Calculated properties

phosphorus trifluoride (Pnma)
functional: HSE06+D3
calculated band gap E_g: 7.2 eV

La2LuYTi4O10S4 (Amm2), (100) surface
functional: r2SCAN
specific surface energy: 1.0 J/m2

Si8C8H3 (P63)
functional: HSE06
calculated band gap E_g: 3.7 eV

AlSiB3N3Te (P-3)
functional: r2SCAN
net magnetic moment μ: 0.0 μB per atom

Zn2SiS2 (Imm2)
functional: r2SCAN
atomic volume: 20 Å³ per atom

Ag6SnBi (Pmm2)
functional: r2SCAN
theoretical density: 10.27 g cm⁻³
energy above the lowest-energy combination of other phases: 50 meV per atom
E_coh per atom: 2.80 eV atom⁻¹
electronic DOS g(E_F): 0.25 per eV per atom

Y2NS (R-3m)
functional: r2SCAN
polarised reflectance contrast ΔR at 555 nm: 7 points

titanium (R-3m), spin-orbit: if heavy
functional: isotropic Eliashberg theory in r²SCAN
T_c from the isotropic Eliashberg equations using r2SCAN with any SOC correction applied: 9.0 K

YMnC2 (Cmcm)
functional: r2SCAN
theoretical density: 5.74 g cm⁻³
energy above the lowest-energy combination of other phases: 10 meV per atom
E_coh per atom: 5.99 eV atom⁻¹
electronic DOS g(E_F): 0.18 per eV per atom

Th3O4S (10-11) surface (R-3m)
functional: r²SCAN+rVV10
specific surface energy: 1.3 J/m2

Tl2VO4 (P21/m)
functional: r²SCAN+U
compression modulus: 52 GPa

V2WO6 (P42/mnm)
functional: r²SCAN+U
highest magnetic moment on any atom: 1.51 μ_B
saturation magnetic polarisation J_s: 0.00 T
energy of the lowest non-ferromagnetic order relative to the ferromagnetic state: -20 meV per magnetic atom
experimental value: ordered moment = 0.9 μB (for V, neutron powder diffraction)

ScGaO3 (R3m)
functional: r2SCAN
elastic shear modulus: 84 GPa
Young modulus: 222 GPa

Ba2AsF (R-3m)
functional: r2SCAN
calculated band gap E_g: 1.3 eV

tin dioxide (P42/mmc)
functional: r²SCAN+rVV10
net magnetic moment μ: 0.0 μB per atom

NiCr2O7 (P21/c), temperature: 300
functional: Boltzmann equation in r²SCAN+U
remark: without scattering by spins
mean phonon thermal conductivity κ_ph at 300 K calculated using r2SCAN with a Hubbard U correction: 1.49 W/m-K
lattice thermal conductivity along the least conductive direction at 300 K (BTE, r2SCAN+U): 1.24 W/m-K
ratio of κ_ph along the most conductive direction to that along the least conductive (300 K, Boltzmann equation, r²SCAN+U): 1.52

CeHfO4 (P-4m2)
functional: HSE06
ΔH_f: -3.5 eV atom⁻¹

Pa2PbC (P-3m1)
functional: r2SCAN
highest magnetic moment on any atom: 0.24 μ_B
saturation magnetic polarisation J_s: 0.00 T
modulus of the electron spin polarization P(E_F): 0.00 %
energy of the lowest non-ferromagnetic order relative to the ferromagnetic state: -6 meV per magnetic atom

Sc4TaN5 (C2/m)
functional: r2SCAN
ΔH_f: -2.0 eV atom⁻¹

Sr2AlIrO6 (210) surface (Fm-3m)
functional: r2SCAN
specific surface energy: 1.5 J/m2

LaAcAl2O6 (Fm-3m)
functional: DD-r²SCANH with spin-orbit coupling
calculated band gap E_g: 6.0 eV

Au3Hg (Pm-3m)
functional: r2SCAN
net magnetic moment μ: 0.0 μB per atom

Pt2CuAl4 (R-3m)
functional: PBEsol
atomic volume: 15 Å³ per atom

ReGaGe (I4mm)
functional: r2SCAN
compression modulus: 204 GPa